DFT (PBE) predicts that hcp copper has an atomic volume of 12.0 Å3/atom. In the lab, Cu (Fm-3m) shows a volume of 11.83 Å³/atom (diffraction). DFT (r2SCAN) gives MgAl2TiO6 (space group P4/mmm) a theoretical lowest direct bandgap of 1.100 eV. rev-vdW-DF2 gives orthorhombic germanium telluride (strained +2.25% in shear between [001] and [010]) (remark: doubtful) a theoretical band gap of 0.47 eV. In the lab, unstrained GeTe (distorted rock salt, R3m) shows a band gap of 0.6 eV. DFT (PBE) gives Pt3IrSi4 (space group Pm) (-1.5% biaxial strain in the (001) plane) an electronic density of states near the Fermi level (within about 0.2 eV) of 0.244 states/eV per atom, an energy relative to the unstrained structure of 6.843 meV atom⁻¹ and a mean biaxial stress (tension positive) of -4.906 GPa. DFT (PBEsol) predicts that TiIrCo2Si4 (space group Pm) has an atomic volume of 12.3 Å3/atom. r²SCAN+rVV10 predicts that Ge3Si11 (space group Imm2) has a theoretical lowest direct bandgap of 0.628 eV. DFT (PBE) gives CuAu-ordered GaAlAs2 (space group P-4m2) a theoretical lowest direct bandgap of 0.874 eV. DFT (PBEsol) gives RuAl3 (space group Cmmm) (using the AgAl3 cell parameters) a theoretical band gap of 0.00 eV. DFT (PBEsol) gives ordered Si0.5Ge0.25Sn0.25 (space group P-6m2) ((0001)-plane biaxial strain: +1.2%) an a-axis length of 4.102 Å, a c lattice constant of 13.38 Å, a crystal density of 4.215 g/cm^3, a nearest-neighbor distance averaged over all atoms of 2.466 Å, a shortest Si nearest-neighbour distance of 2.383 Å and a longest center-to-vertex distance in the Si coordination polyhedron of 2.592 Å. MACE-MPA-0 (machine-learned potential) predicts that Pb2SnTe4 (space group Ama2) has a formation energy from the elements of -0.27 eV per atom. DFT (r2SCAN) gives SnPbHf2O6 (space group Amm2) a lowest zone-center optical phonon frequency (negative if imaginary) of -117.7 cm^-1. DFT (PBEsol) predicts that LaAlO3 (space group I4/mcm) has a static dielectric constant κ of 26.7. In the lab, LaAlO3 (pseudocubic, R-3c) shows a static permittivity of 24. PET-OMAD-S (machine-learned potential) predicts that MoZrN2 (space group P-6m2) has an atomic volume of 10.7 Å3/atom. DFT (PBE) gives Cr2SiO4 (chromium(II) orthosilicate) (space group Fddd) (-3% strain applied along the [001] axis) an a-axis length of 5.813 Å, a cell length b of 10.20 Å, a c lattice constant of 10.74 Å, a crystal density of 4.089 g/cm^3, a nearest-neighbor distance averaged over all atoms of 1.738 Å and a shortest Si nearest-neighbour distance of 1.646 Å. As measured, Cr2SiO4 (Fddd) has a = 5.7, b = 9.585, c = 11.165 Å (diffraction, on the paper's own axes). MACE-MPA-0 (machine-learned potential) gives corundum-type Mg4Ta2O9 (space group P-3c1) ((11-20)-plane biaxial strain: -1.2%) an atomic volume of 11.0 Å3/atom. Experimentally, unstrained Mg4Ta2O9 (P-3c1) has a volume of 10.82 Å³/atom (diffraction). PET-OMat-S (machine-learned potential) predicts that MgLuIn3Ga3 (space group P-4m2) has a modulus of rigidity (Hill average) of 13.30 GPa, a Hill Young's modulus EH of 36.79 GPa, an elastic constant C11 of 79.30 GPa, an elastic constant C12 of 44.86 GPa, an elastic constant C13 of 38.03 GPa and an elastic constant C33 of 75.13 GPa. hybrid DFT (HSE06) predicts that TiSi3O8 (space group C2/m) has a theoretical band gap of 3.50 eV. DFT (PBE) gives AlScO3 (space group Pnma) an atomic volume of 10.8 Å3/atom. In the lab, it shows a volume of 9.30 Å³/atom (293 K, diffraction). DFT (LDA) gives Zr4GeSb7 (space group Pm) a theoretical band gap of 0.00 eV. CHGNet 0.3.0 (machine-learned potential) gives hexagonal lanthanum bromide ((0001)-plane biaxial strain: +2.4%) an atomic volume of 33.3 Å3/atom. As measured, unstrained LaBr3 (P63/m) has a volume of 30.98 Å³/atom (diffraction). TPSS gives In3NPAs (space group Cm) an atomic volume of 23.3 Å3/atom. LAK gives CdGeAs4P2 (space group P-6m2) (at 6 GPa) an electronic density of states near the Fermi level (within about 0.2 eV) of 0.269 states/eV per atom. DFT (PBEsol) predicts that a nanosheet of HgGeS2 has a nearest-neighbor distance averaged over all atoms of 2.476 Å, a thickness t measured between outermost atomic centres of 4.526 Å, an a-axis length of 3.974 Å and a S-site bond length averaged over the 3 nearest neighbours of 2.476 Å. HSE06+D4 gives 4H-silicon carbide (space group P63mc) (starting from P63mc structure 2) a theoretical lowest direct bandgap of 4.393 eV. As measured, SiC (3C, F-43m) has a smallest direct gap of 5.8 eV (X5v-X1c critical point transition, assigned with band calculation, reflectivity). DFT (r2SCAN) predicts that KSrCO3F (space group P-6m2) (using the KCaCO3F cell parameters) has an average electron effective mass of 0.61 m0. LAK predicts that Cu2TlSe2 (space group I4/mmm) has an electronic density of states near the Fermi level (within about 0.2 eV) of 0.464 states/eV per atom. DFT (PBE) predicts that MgNb2O6 (space group Cmmm) has a hole conductivity effective mass (directional harmonic mean) of 2.286 m0 and a total energy with respect to the P42/mnm-ordered phase of 33.13 meV atom⁻¹. DFT (PBEsol) gives WS3 (tungsten trisulfide) (space group Imma) a longest center-to-vertex distance in the W coordination polyhedron of 2.353 Å. DFT (PBEsol) gives InSe (indium monoselenide) (space group I4/mcm) a crystal density of 6.081 g/cm^3, a nearest-neighbor distance averaged over all atoms of 2.807 Å, an a-axis length of 7.931 Å, a c lattice constant of 6.731 Å and a Se-site bond length averaged over the 2 nearest neighbours of 2.621 Å. In the lab, InSe (rhombohedral, R3m) shows a density of 5.53 g/cm³. DFT (PBE) predicts that ordered Sc0.5Al0.5N (space group P3m1) (+1.2% strain applied along the [11-20] axis) (remark: without LO-TO splitting) has an ω_max(Γ) of 652 cm^-1. DFT (PBEsol) gives Au2CoSn (space group Fm-3m) (remark: not the ground state) an atomic volume of 16.7 Å3/atom. DFT (PBEsol) predicts that Nb2Si3C5 (space group R3m) has a crystal density of 4.670 g/cm^3, a nearest-neighbor distance averaged over all atoms of 1.946 Å, an a-axis length of 3.167 Å, a c lattice constant of 40.55 Å and a Nb-site bond length averaged over the 4 nearest neighbours of 2.060 Å.